Calculated properties

## AgSr2 (Pnnm), under 4 GPa
OFR2 results
V/N: 36 Å³/atom

## ordered Zn0.5Cd0.5SnPAs (C2)
HSE results
V/N: 25 Å³/atom

## ZnSnSb2 (R3m)
GGA-PBEsol results
V/N: 31 Å³/atom

## CaGeSe4Tl2 (I-42m)
HSE results
V/N: 29 Å³/atom

## C2TaTi (P-6m2)
r²SCAN results
V/N: 11 Å³/atom

## GeSe2 (I-42d)
r²SCAN results
V/N: 28 Å³/atom

## ordered InTe0.5Se0.5 (Cm)
HSE06+D3 results
V/N: 33 Å³/atom

## Cs2RuBrCl5 (I4mm)
GGA-PBEsol results
V/N: 30 Å³/atom

## Mg2SeTe (R-3m), -1.6% biaxial strain in the (0001) plane
WC results
V/N: 23 Å³/atom

## AuCu I, under uniaxial strain of +1% in the [110] direction
PET-OMat-S (machine-learned potential) results
V/N: 15 Å³/atom
expt.: unstrained AuCu (P4/mmm): volume 14.39 Å³/atom (diffraction)

## CrF5Rb2 (P4/mmm), (001)-plane biaxial strain: +4.5%
GGA-PBEsol results
V/N: 20 Å³/atom
expt.: unstrained CrF5Rb2 (Pnma): volume 16.11 Å³/atom (diffraction)

## InNO2Zn2 (Cmc21)
LDA results
V/N: 13 Å³/atom

## CaF5Zn (C2/c)
HSE results
V/N: 15 Å³/atom

## Al3BaMg (F222)
MACE-MPA-0 (machine-learned potential) results
V/N: 25 Å³/atom

## LaPd2Ti (P4/mmm)
r²SCAN results
V/N: 20 Å³/atom

## Y3Au2Zn (P4/mmm)
r²SCAN results
V/N: 23 Å³/atom

## AsHgI3Zn2 (Pm)
GGA-PBEsol results
V/N: 33 Å³/atom

## Mn (R-3m), +1% biaxial strain in the (0001) plane
LDA results
V/N: 10 Å³/atom
expt.: unstrained Mn (I-43m): volume 12.20 Å³/atom (diffraction)

## NbP2 (C2/m)
r²SCAN+SOC results
V/N: 16 Å³/atom

## AuF6NO2 (P2/m), under 2 GPa
PBEsol+D3(BJ) results
V/N: 12 Å³/atom

## δ-Al3Pd2 (P-3m1), (11-20)-plane biaxial strain: +2%
HSE results
V/N: 16 Å³/atom

## AgGa2LiTe4 (I-42m)
BEEF-vdW results
V/N: 32 Å³/atom

## Cu3Pd2 (C2/m)
LDA results
V/N: 12 Å³/atom

## AuGa6La (P4/mmm), under 20 GPa
HSE results
V/N: 17 Å³/atom